| crystal | symmetry | case | functional | average volume per atom [Å³/atom] | observed |
|---|---|---|---|---|---|
| PdS₂Ta | P-6m2 | - | LDA+SOC | 16.8 | - |
| ClCs₃I₂ | P-3m1 | - | TM | 50.9 | - |
| K2AuBi | Cmcm | - | PET-OMAD-S (machine-learned potential) | 34.2 | - |
| La₂Pd₂Sn | Immm | - | PET-OMat-S (machine-learned potential) | 24.8 | - |
| ordered Zr₃.₅Ti₀.₅CN | Imm2 | - | PET-MAD-S 1.6 (machine-learned potential) | 16.1 | - |
| CSnZr₂ | R-3m | - | DFT-PBEsol | 17.7 | - |
| Ca₃S₄Sb₂Te₂ | R-3m | -1.5% biaxial strain in the (0001) plane | HSE06+D3(BJ) | 24.4 | - |
| At₂BaH₂O₂Zn | Cm | - | DFT-PBEsol | 23.1 | - |
| VB3 | R-3m | - | PET-OMat-S (machine-learned potential) | 8.5 | - |
| ordered Ta₀.₅Nb₀.₅PtPd₄ | C2/m | - | DFT-r2SCAN | 15.3 | - |
| CW | P2₁/m | - | DFT-r2SCAN | 11.4 | CW (P-6m2): volume 10.38 Å³/atom (300 K, diffraction) |
| Ge₂Mn₂Y | I4/mmm | - | DFT-r2SCAN | 18.3 | - |
| Mg2CdZn2S5 | I-4m2 | - | MACE-MPA-0 (machine-learned potential) | 22.5 | - |
| MgZnSi2N4 | I-4 | - | DFT-PBEsol | 10.4 | - |
| CaLu₂O₄ | Fd-3m | - | DFT-r2SCAN | 15.0 | CaLu2O4 (Pnma): volume 13.29 Å³/atom (diffraction) |
| HfTe3 | P21/m | - | DFT (LDA) | 27.4 | - |
| GaLaPd₂ | P6₃/mmc | - | DFT-PBEsol | 19.9 | - |
| AuCuPdSn₂ | P3m1 | - | BLYP | 21.8 | - |
| Cd₂ORb₂Se₂ | C2/m | - | SevenNet-l3i5 (machine-learned potential) | 28.8 | - |
| GeScSe₃ | R-3 | - | HSE06+D3(BJ) | 23.5 | - |
| MoPt₃ | P4/mmm | - | optB88-vdW | 15.6 | - |
| Re2FeSn3 | Cmmm | - | DFT (LDA) | 18.9 | - |
| CaHfO₃ | Imma | - | vdW-DF-cx | 12.8 | - |
| D022 TaPt3 | I4/mmm | - | r2SCAN+rVV10 | 15.4 | TaPt3 (Pmmn): volume 15.39 Å³/atom (diffraction) |